Q: What does r²SCAN+rVV10 give for Sn2CrInSe6 in P-31m, no. 162?
A: The highest magnetic moment on any atom is 2.80 μB, the spontaneous magnetization is 0.00 T, the magnitude of the spin polarisation P at the Fermi energy is 0.0 % and the magnetic energy difference ΔE = E_other − EFM (lowest-energy other order) is -5 meV per magnetic atom.

Task: estimate the r2SCAN result for SnAg7 in Fm-3m, no. 225.
Answer: B0 96 GPa

Task: estimate the PBE0 result for NaOCN (sodium cyanate) in R3m, no. 160.
Answer: formation energy per atom -0.96 eV/atom
Experiment gives it a formation enthalpy of -405 kJ/mol (298.15 K, critically evaluated thermochemical data).

Task: estimate the r²SCAN, of the electrons alone, at long wavelengths result for TlAlO2 in I-42d.
Answer: refractive index (RI) 2.210 and birefringence 0.027

Task: estimate the an independent-particle absorption spectrum (r²SCAN, shifted to HSE06's gap) result for BaAsS3 in P2_1/c, no. 14.
Answer: birefringence at 589 nm 0.052, index of refraction n for 589 nm light 2.38 and calculated blueshift of the optical absorption onset from the electronic band gap 0.09 eV

Q: What does PBE give for Mo2H3 in P-3m1, no. 164?
A: The formation energy per atom is 0.00 eV/atom.

Q: What does optB86b-vdW give for CaSeO2 in P3?
A: The ρ is 3.50 g/cm^3 and the ΔE vs. competing phases is 213 meV/atom.

Q: What does DD-r²SCANH with spin-orbit coupling give for SnGaLiS4 in I-4, no. 82?
A: The calculated energy band gap is 3.78 eV.

Q: What does r2SCAN give for Ba2HfTiO6 in Fm-3m (remark: without LO-TO splitting)?
A: The highest optical phonon frequency at Γ is 786 cm-1.

Q: What does r2SCAN give for Sc2ZrS4 in P4/mmm?
A: The formation energy per atom is -1.99 eV/atom.

Q: What does LDA give for YP2O6F in C2, no. 5?
A: The formation energy per atom is -3.01 eV/atom.

Task: estimate the PBEsol result for TcNbTi4 in C2/m, no. 12.
Answer: ρ 6.58 g/cm^3 and density of states at the Fermi level 1.52 per eV per atom

Task: estimate the r²SCAN+rVV10 result for Pb4SeBr6 in Cm, no. 8.
Answer: mean atomic volume 30.7 Å3/atom

Q: What does r²SCAN+rVV10 give for AsPSe3 in P3, no. 143?
A: The mean atomic volume is 23.9 Å3/atom.

Q: What does r2SCAN give for NaMg3Tl3Pb in R-3m?
A: The mean atomic volume is 24.6 Å3/atom.

Task: estimate the r²SCAN+rVV10 result for CrSI in F-43m, no. 216.
Answer: effective mass of electrons 0.57 m_0

Task: estimate the HSE06 result for Ba2YPO6 in Fm-3m.
Answer: calculated minimum direct energy gap 6.06 eV

Task: estimate the HSE06 result for AuSiP in R3m, no. 160.
Answer: calculated minimum direct energy gap 1.58 eV

Q: What does r²SCAN+D4, averaged at 300 K give for ZrHfSe2S4 in Pm, no. 6?
A: The mean hole effective mass mh* is 1.66 m_0.

Q: What does PBEsol give for InLu2C in P6_3/mmc, no. 194?
A: The net magnetization is 0.00 μ_B/atom.

Task: estimate the PBE result for AgLiTe in P6_3mc, no. 186.
Answer: ρ 5.15 g/cm^3, ΔE vs. competing phases 35 meV/atom and cohesive energy 2.70 eV/atom

Q: What does PBE give for ZrBH in R-3m, no. 166?
A: The net magnetization is 0.00 μ_B/atom.

Q: What does r2SCAN give for ThSr2Te4 in Cmmm, no. 65?
A: The net magnetization is 0.00 μ_B/atom.

Task: estimate the PBEsol result for RhMg2Sr2 in P2_1/m, no. 11 (wavelength: 633, thickness: 10).
Answer: smallest principal value of ħω_p 2.42 eV, middle principal plasma frequency normalised by the highest 0.82, optical reflectivity at a wavelength of 633 nm 58 %, quasi-static Q_LSPR (−ε1/ε2) at 633 nm 0.62, lightness in CIE L*a*b* colour space 80 and a* (+ red, − green) -1